Au2MoS6Sn (P1, #1) was studied in r2SCAN+rVV10, where its ρ equals 5.93 g cm⁻³, its ΔE vs. competing phases equals 41 meV per atom and its cohesive energy (E_coh) equals 4.00 eV per atom. Bi2Cd2Ga2In2Mn3Te8 (Pmm2, #25) was studied in r2SCAN+rVV10 (remark: the magnetic order is undecided), where its total magnetic moment per atom equals 0.00 μB per atom. Within a learned potential, on a structure that the potential relaxed and DFT didn't, CaO2Pd (Cmcm, #63) is found to have a mean atomic volume of the structure optimised with a machine-learned potential and not with DFT of 14.15 Å³ per atom, a formation energy from a machine-learning potential on its own relaxed structure without DFT relaxation of -1.924 eV per atom and a MLIP energy above competing phases (MLIP-relaxed structure, no DFT relaxation) of 77 meV per atom. InLaNiO6Ru (C2, #5) was studied in r2SCAN+U, where its total magnetic moment per atom equals 0.00 μB per atom. The (130) surface plane of B6CeReRu (Imm2, #44) was studied in DFT (r2SCAN), where its surface energy γ equals 2.30 J m-2. Au2SeTa3 (P4/nmm, #129) was studied in r2SCAN+rVV10, where its formation energy from the elements equals -0.32 eV per atom. Within r2SCAN+rVV10, Nb2OTe2 (P21/m, #11) is found to have a ρ of 7.00 g cm⁻³, a ΔE vs. competing phases of 91 meV per atom, a cohesive energy (E_coh) of 5.43 eV per atom and a D(E_F) of 0.32 per eV per atom. Cu4O10Si3 (I41/amd, #141) was studied in r2SCAN+U, where its average volume per atom equals 11.8 Å³ per atom. Ag4CsKSeTe2 (P4/nmm, #129) was studied in r2SCAN+rVV10, where its total magnetic moment per atom equals 0.00 μB per atom. Within PET-MAD, harmonic, on a structure that the potential relaxed and DFT didn't, Ga3La3Th4 (P63mc, #186) is found to have a frequency of the softest zone-centre optic mode with a machine-learning interatomic potential (negative when imaginary) of -30 cm^-1, a maximum phonon frequency at Γ from a machine-learned interatomic potential (no NAC) of 144 cm^-1, a phonon ω_min over cell-doubling q (ML potential, < 0 if imaginary) of -34 cm^-1, a MLIP minimum phonon frequency ω_min (negative if imaginary, otherwise 0) of -34 cm^-1 and a highest phonon wavenumber calculated with a machine-learning force field of 148 cm^-1. YCoSn (P4/nmm) was studied in DFT (r2SCAN), where its average volume per atom equals 21.9 Å³ per atom. rhombohedral LaNiO3 was studied in DFT (r2SCAN), where its energy released on O2 uptake equals 0.00 eV per molecule and its first-step O2 uptake by mass equals 0.0 %. Within DFT (PBEsol), Mg2TiVN4 (I-4m2) is found to have a calculated VBM–CBM gap of 0.00 eV. iron mononitride (P42/mnm, #136) was studied in DFT (r2SCAN), where its bulk modulus equals 162 GPa. Experimentally, FeN (P63/mmc) has a bulk modulus of 185 GPa (single crystal, single-crystal synchrotron XRD in a diamond anvil cell). Within r2SCAN+DMFT at 600 K with a fixed double counting, paramagnetic, Hf2IrMn (Fm-3m, #225) (double counting: fixed, bands: r2scan, kelvin: 600) is found to have an E_g (DMFT, paramagnetic) of 0.0 eV, a DMFT mass renormalization of 1.08, a Sommerfeld constant per formula unit calculated within DMFT of 1.6 mJ/(mol K²), a DMFT local moment m_loc on long timescales of 0.06 μB and a largest equal-time local moment along one axis in DMFT of 1.58 μB. Within r2SCAN+rVV10, In7P5S3 (R3m, #160) is found to have an average volume per atom of 25.9 Å³ per atom. Bi3Ca3Rh (Pnma, #62) was studied in DFT (r2SCAN), where its total magnetic moment per atom equals 0.00 μB per atom. Within DFT (r2SCAN), FeNiIr2 (I-4m2) is found to have an average volume per atom of 12.9 Å³ per atom. GeO2Zn (Pca21, #29) was studied in DFT (r2SCAN), where its ρ equals 4.80 g cm⁻³, its ΔE vs. competing phases equals 84 meV per atom and its cohesive energy (E_coh) equals 4.21 eV per atom. BeH4Mg (Pnma, #62) was studied in HSEsol, where its formation energy from the elements equals -0.17 eV per atom. AlLaO5Zr (P-1, #2) was studied in DFT (r2SCAN), where its average volume per atom equals 11.7 Å³ per atom. AuF3Sn (P3, #143) was studied in r2SCAN+rVV10, where its total magnetic moment per atom equals 0.00 μB per atom. Within DFT (r2SCAN), Cu3Si3Ti (P-1, #2) is found to have a total magnetic moment per atom of 0.00 μB per atom. YIn3O6 (P2/c) was studied in DFT (r2SCAN), where its ρ equals 6.48 g cm⁻³, its ΔE vs. competing phases equals 22 meV per atom and its cohesive energy (E_coh) equals 5.17 eV per atom. Ca3NbO5 (Cmc21) was studied in DFT (r2SCAN), where its average volume per atom equals 13.2 Å³ per atom. The (211) surface of rock-salt AgBr (Fm-3m) was studied in DFT (r2SCAN), where its surface energy γ equals 0.24 J m-2. Fe2O5Sr (P2/c, #13) was studied in r2SCAN+U, where its ρ equals 4.91 g cm⁻³ and its ΔE vs. competing phases equals 66 meV per atom. Within diffusion Monte Carlo on cohesion (with LDA's fixed nodes), 1T-zirconium disulfide is found to have a cohesive energy E_coh from diffusion quantum Monte Carlo of 5.76 eV per atom. Experiment gives it a cohesive energy of 5.98 eV per atom (heats of formation). BBe3LiO5 (Pmn21, #31) was studied in diffusion Monte Carlo on cohesion (with LDA's fixed nodes), where its cohesive energy E_coh from diffusion quantum Monte Carlo equals 6.02 eV per atom. Within DFT (r2SCAN), As2S2Sr5 (R-3m, #166) is found to have a formation energy from the elements of -1.73 eV per atom. Within r2SCAN, at 300 K with vibrations, AuHfTiW (P4/nmm, #129) is found to have a r2SCAN volume at 300 K including vibrational effects of 17.78 Å³ per atom. Within r2SCAN+rVV10, HfNi2S6Zr (C2/m, #12) is found to have a ρ of 4.31 g cm⁻³, a ΔE vs. competing phases of 147 meV per atom and a cohesive energy (E_coh) of 5.23 eV per atom.